We ran PBE0 on a nanosheet of monoclinic ordered SnS1.5Se0.5 (C2/m, #12) (1 layer) and found that its theoretical direct band gap is 2.546 eV.
We ran DFT (LDA) on wurtzite aluminum nitride(10-10) surface (5.4 Å film) (remark: doubtful: it includes the strain energy of another functional's geometry) and found that its surface energy per unit area is 2.48 J m-2.
When orthorhombic GaIn2N3(100) surface (Cmc21, #36) (5.2 Å film) is calculated with HSE06@PBE, the theoretical band gap is 1.10 eV.
When a neutral N antisite on the Al site (site 1 of 2) in monoclinic Al2Ga3InN6 (Cm, #8) (36-atom cell) is calculated with DFT (r2SCAN), the mean radial displacement of the defect's first coordination shell (positive outward) is 0.123 Å and the largest displacement of a host atom is 0.318 Å.
When cubic Ag8S3O (F-43m, #216) is calculated with r2SCAN0+D4, the theoretical band gap is 3.23 eV.
Experimentally, bulk GaP0.5As0.5 (alloy, F-43m) has a band gap of 2.0 eV (300 K). When CuPt-ordered GaP0.5As0.5(11-20) surface (R3m, #160) (4.0 Å film) is calculated with HSE06@PBE, the theoretical band gap is 2.44 eV.
We ran DFT-PBE on monoclinic Y3LaO6(010) surface (Cm, #8) (7.3 Å film) and found that its ionization potential (IP) is 3.97 eV.
Measurements on CuInSe2 (chalcopyrite, I-42d) find an electron affinity of 4.58 eV (300 K). When alpha-copper indium diselenide(110) surface (4.1 Å film) is calculated with DFT-PBEsol, the electron affinity χ is 4.03 eV.
We ran PBE0@PBE on a nanosheet of trigonal HfSSe (P-3m1, #164) (3 layers) and found that its ionization potential (IP) is 6.51 eV.
As measured, Ta (bcc, Im-3m) has a mean surface energy of 2.9 J/m² (value for 0 K). We ran DFT (LDA) on the (110) surface of Ta (Im-3m) (9.3 Å film) (remark: doubtful: it includes the strain energy of another functional's geometry) and found that its surface energy per unit area is 2.65 J m-2.
When Ca4MgPb3Ge4 (P-43m) is calculated with DFT-PBE, the density of states N(E) averaged over approximately E_F ± 0.4 eV is 0.510 states/eV per atom and the highest zone-center phonon frequency of the computed cell is 185.9 1/cm.
We ran HSE06@PBE on α-gallium oxide(0001) surface (R-3c, #167) (11.2 Å film) and found that its ionization potential (IP) is 8.17 eV.